Within GGA-PBE, rock-salt SbSc (Fm-3m, no. 225) is found to have an average DOS within approximately ±0.2 eV of the Fermi level of 0.180 states/eV per atom and a mean Fermi velocity ⟨v<sub>F</sub>⟩ of 6.652 10⁵ m/s.
Within LDA, hexagonal NiSb ([0001] axis strained uniaxially by +1.5%) is found to have an average DOS within approximately ±0.2 eV of the Fermi level of 0.456 states/eV per atom, a mean Fermi velocity ⟨v<sub>F</sub>⟩ of 6.620 10⁵ m/s, an E(ε) − E(0) of 1.515 meV per atom and a uniaxial normal stress (compression negative) of 2.320 GPa.
CN<sub>2</sub>Ti<sub>3</sub> (P-3m1, no. 164) was studied in GGA-PBEsol, where its average DOS within approximately ±0.2 eV of the Fermi level equals 0.375 states/eV per atom.
B2 AlRu ((001) biaxial strain, ε = +0.8%) was studied in optB88-vdW, where its average DOS within approximately ±0.2 eV of the Fermi level equals 0.827 states/eV per atom, its mean Fermi velocity ⟨v<sub>F</sub>⟩ equals 5.337 10⁵ m/s, its free-carrier plasma energy averaged over all directions equals 7.675 eV, its in-plane Drude plasma frequency equals 7.652 eV, its Drude plasma energy ħω_p along the c axis equals 7.721 eV and its directionally averaged resistivity–mean free path product equals 5.640 10⁻¹⁶ Ω m².
AlCu<sub>2</sub>Ti (P4mm, no. 99) was studied in LDA, where its average DOS within approximately ±0.2 eV of the Fermi level equals 0.629 states/eV per atom and its mean Fermi velocity ⟨v<sub>F</sub>⟩ equals 3.678 10⁵ m/s.
NiAs-type IrSn was studied in optB88-vdW, where its average DOS within approximately ±0.2 eV of the Fermi level equals 0.450 states/eV per atom and its mean Fermi velocity ⟨v<sub>F</sub>⟩ equals 7.073 10⁵ m/s.
B<sub>6</sub>La (Pm-3m, no. 221) (P = 5 GPa) was studied in WC, where its average DOS within approximately ±0.2 eV of the Fermi level equals 0.126 states/eV per atom.
beta-LiAl (Fd-3m) (-2% biaxial strain in the (001) plane) was studied in GGA-PBE, where its average DOS within approximately ±0.2 eV of the Fermi level equals 0.176 states/eV per atom, its mean Fermi velocity ⟨v<sub>F</sub>⟩ equals 5.714 10⁵ m/s, its free-carrier plasma energy averaged over all directions equals 3.124 eV, its in-plane Drude plasma frequency equals 2.998 eV, its Drude plasma energy ħω_p along the c axis equals 3.362 eV and its directionally averaged resistivity–mean free path product equals 31.83 10⁻¹⁶ Ω m².
Within GGA-PBEsol, B2 CuPd (Pm-3m, no. 221) (+3% biaxial (110) strain at constant perpendicular cell length) (remark: doubtful) is found to have an average DOS within approximately ±0.2 eV of the Fermi level of 0.696 states/eV per atom.
Ge<sub>2</sub>Pd<sub>2</sub>Sr (I4/mmm, no. 139) was studied in r²SCAN, where its average DOS within approximately ±0.2 eV of the Fermi level equals 0.524 states/eV per atom.
CNNb<sub>4</sub>Si<sub>2</sub> (P-3m1, no. 164) (using the Nb<sub>4</sub>Al<sub>2</sub>CN cell parameters) was studied in revPBE, where its average DOS within approximately ±0.2 eV of the Fermi level equals 0.544 states/eV per atom.
InS<sub>2</sub>Ta (P-6m2, no. 187) was studied in GGA-PBE, where its average DOS within approximately ±0.2 eV of the Fermi level equals 0.376 states/eV per atom and its mean Fermi velocity ⟨v<sub>F</sub>⟩ equals 4.896 10⁵ m/s.
AgCuIn<sub>2</sub> (P-3m1, no. 164) was studied in GGA-PBEsol, where its average DOS within approximately ±0.2 eV of the Fermi level equals 0.425 states/eV per atom, its mean Fermi velocity ⟨v<sub>F</sub>⟩ equals 10.42 10⁵ m/s, its polycrystalline shear modulus in the Voigt-Reuss-Hill approximation equals 12.78 GPa, its VRH-averaged elastic modulus E equals 36.33 GPa, its stiffness matrix element C11 equals 83.17 GPa and its stiffness matrix element C12 equals 75.21 GPa.
N<sub>3</sub>VW<sub>2</sub> (P-6m2, no. 187) was studied in LDA, where its average DOS within approximately ±0.2 eV of the Fermi level equals 0.472 states/eV per atom.
Within GGA-PBEsol, L12 Pt<sub>3</sub>Sn (Pm-3m, no. 221) is found to have an average DOS within approximately ±0.2 eV of the Fermi level of 0.295 states/eV per atom, a mean Fermi velocity ⟨v<sub>F</sub>⟩ of 3.118 10⁵ m/s, a free-carrier plasma energy averaged over all directions of 2.362 eV and a directionally averaged resistivity–mean free path product of 30.43 10⁻¹⁶ Ω m².
Within GGA-PBEsol, C<sub>2</sub>TaV (P-6m2, no. 187) (using the TaNbC<sub>2</sub> cell parameters) is found to have an average DOS within approximately ±0.2 eV of the Fermi level of 0.633 states/eV per atom, a mean Fermi velocity ⟨v<sub>F</sub>⟩ of 4.037 10⁵ m/s, a free-carrier plasma energy averaged over all directions of 4.976 eV, an in-plane Drude plasma frequency of 4.279 eV, a Drude plasma energy ħω_p along the c axis of 6.138 eV and a directionally averaged resistivity–mean free path product of 9.067 10⁻¹⁶ Ω m².
Within GGA-PBEsol, perovskite CMgNi<sub>3</sub> ((001) biaxial strain, ε = -2.4%) is found to have an average DOS within approximately ±0.2 eV of the Fermi level of 0.833 states/eV per atom, a free-carrier plasma energy averaged over all directions of 3.457 eV, an in-plane Drude plasma frequency of 3.467 eV, a Drude plasma energy ħω_p along the c axis of 3.436 eV, a directionally averaged resistivity–mean free path product of 10.63 10⁻¹⁶ Ω m² and a ρλ perpendicular to the c-axis of 10.78 10⁻¹⁶ Ω m². In experiments on unstrained CMgNi3 (Pm-3m), the plasma energy is 2.11 eV (polycrystal, 300 K, Drude-Lorentz fit to infrared conductivity).
Within revTPSS, InLi<sub>2</sub>Rh (F-43m, no. 216) is found to have an average DOS within approximately ±0.2 eV of the Fermi level of 0.354 states/eV per atom and a mean Fermi velocity ⟨v<sub>F</sub>⟩ of 7.575 10⁵ m/s.
Within LDA, Ti3AlC (Pm-3m) (-2.25% biaxial strain in the (001) plane, other dimensions held) is found to have an average DOS within approximately ±0.2 eV of the Fermi level of 0.580 states/eV per atom.
ε-H<sub>2</sub>Hf ((001) biaxial strain, ε = +1.6%) was studied in r²SCAN, where its average DOS within approximately ±0.2 eV of the Fermi level equals 0.147 states/eV per atom, its free-carrier plasma energy averaged over all directions equals 4.106 eV, its in-plane Drude plasma frequency equals 4.104 eV, its Drude plasma energy ħω_p along the c axis equals 4.108 eV, its directionally averaged resistivity–mean free path product equals 19.72 10⁻¹⁶ Ω m² and its ρλ perpendicular to the c-axis equals 19.96 10⁻¹⁶ Ω m².
C<sub>2</sub>TaW (Imm2, no. 44) (using the WMoC<sub>2</sub> cell parameters) was studied in GGA-PBEsol, where its average DOS within approximately ±0.2 eV of the Fermi level equals 0.541 states/eV per atom, its mean Fermi velocity ⟨v<sub>F</sub>⟩ equals 3.579 10⁵ m/s, its free-carrier plasma energy averaged over all directions equals 4.772 eV and its directionally averaged resistivity–mean free path product equals 9.296 10⁻¹⁶ Ω m².
Within r²SCAN, WC-type MoP ((10-10) biaxial strain, ε = +1.5%) is found to have an average DOS within approximately ±0.2 eV of the Fermi level of 0.373 states/eV per atom, a mean Fermi velocity ⟨v<sub>F</sub>⟩ of 6.359 10⁵ m/s, a free-carrier plasma energy averaged over all directions of 5.426 eV, a directionally averaged resistivity–mean free path product of 11.64 10⁻¹⁶ Ω m², an E(ε) − E(0) of 9.529 meV per atom and an average in-plane stress (σ<sub>xx</sub> + σ<sub>yy</sub>)/2 (tensile > 0) of 6.936 GPa.
Within r²SCAN, hcp Tl (P = 2 GPa) is found to have an average DOS within approximately ±0.2 eV of the Fermi level of 0.393 states/eV per atom and a mean Fermi velocity ⟨v<sub>F</sub>⟩ of 11.99 10⁵ m/s.
Within LAK, AgAuI<sub>2</sub> (I4/mcm, no. 140) is found to have an average DOS within approximately ±0.2 eV of the Fermi level of 0.472 states/eV per atom.
TiAl2 (Cmcm) (on the lattice of TiSi2) was studied in LDA, where its average DOS within approximately ±0.2 eV of the Fermi level equals 0.524 states/eV per atom.
Within GGA-PBE, AuGeLa (P6<sub>3</sub>mc, no. 186) (remark: doubtful) is found to have an average DOS within approximately ±0.2 eV of the Fermi level of 0.180 states/eV per atom.
CaCuSb (P6<sub>3</sub>/mmc, no. 194) was studied in PBE+rVV10L (remark: doubtful), where its average DOS within approximately ±0.2 eV of the Fermi level equals 0.090 states/eV per atom.
AuCd (P6<sub>3</sub>/mmc, no. 194) was studied in r²SCAN, where its average DOS within approximately ±0.2 eV of the Fermi level equals 0.254 states/eV per atom and its mean Fermi velocity ⟨v<sub>F</sub>⟩ equals 11.74 10⁵ m/s.
Within GGA-PBEsol, PV (P6<sub>3</sub>/mmc, no. 194) is found to have an average DOS within approximately ±0.2 eV of the Fermi level of 0.980 states/eV per atom.
Within GGA-PBE, Li (Im-3m) (at 2 GPa) is found to have an average DOS within approximately ±0.2 eV of the Fermi level of 0.466 states/eV per atom, a mean Fermi velocity ⟨v<sub>F</sub>⟩ of 8.304 10⁵ m/s, a free-carrier plasma energy averaged over all directions of 6.984 eV and a directionally averaged resistivity–mean free path product of 8.721 10⁻¹⁶ Ω m². In the lab, Li (Im-3m) at ambient pressure shows a plasma energy of 6.4 eV (by fitting optical data).
hcp Zn (P6<sub>3</sub>/mmc, no. 194) (P = 8 GPa) was studied in r²SCAN, where its average DOS within approximately ±0.2 eV of the Fermi level equals 0.175 states/eV per atom.
Within GGA-PBEsol, yuanjiangite (AuSn) is found to have an average DOS within approximately ±0.2 eV of the Fermi level of 0.318 states/eV per atom, a mean Fermi velocity ⟨v<sub>F</sub>⟩ of 11.39 10⁵ m/s, a free-carrier plasma energy averaged over all directions of 7.367 eV, an in-plane Drude plasma frequency of 7.586 eV, a Drude plasma energy ħω_p along the c axis of 6.908 eV and a directionally averaged resistivity–mean free path product of 10.91 10⁻¹⁶ Ω m².